Crystal	Symmetry	Case	experiment	Method	Remark	top zone-centre optical mode [cm-1]
CsLaCl4	R-3m, rhombohedral	-	-	SevenNet-0 (machine-learned potential)	without LO-TO splitting	214
beta-Si3N4	P63/m	-	highest zone-centre phonon = 1047 cm⁻¹ (Raman)	r2SCAN+D4	without LO-TO splitting	1076
anti-CdI2-type ditungsten carbide	-	biaxially strained by -1.6% in the (0001) plane	-	DFT (PBEsol)	without LO-TO splitting	669
FeCo2Pd	P4/mmm	-	-	EAM (force field)	without LO-TO splitting	268
FeCoPdNi	Pmmm, orthorhombic	-	-	PET-OMat-S (machine-learned potential)	without LO-TO splitting	255
anti-CdI2-type dititanium oxide	P-3m1, trigonal	-	-	DFT (PBE)	without LO-TO splitting	479
ZrSi5C6	P3m1, trigonal	-	-	PET-OMAD-S (machine-learned potential)	without LO-TO splitting	885
K3Na3Au6As4	Cm	-	-	PET-OMat-S (machine-learned potential)	without LO-TO splitting	225
ordered ZnSn0.5Si0.5O3	R3, rhombohedral	-	-	rigid-ion Morse (force field)	without LO-TO splitting	835
3R-MoS2	R3m	at 4 GPa	MoS2 (P63/mmc) at ambient pressure: highest zone-centre phonon = 470 cm⁻¹ (300 K, infrared reflectivity)	PET-MAD-S 1.6+D3(BJ) (machine-learned potential)	without LO-TO splitting	447
TeSe	P4/mmm, tetragonal	-0.75% [110] uniaxial strain	-	PET-OMAD-S (machine-learned potential)	without LO-TO splitting	142
Rb3As5O9	P31m, trigonal	-	-	DFT (PBEsol)	without LO-TO splitting	829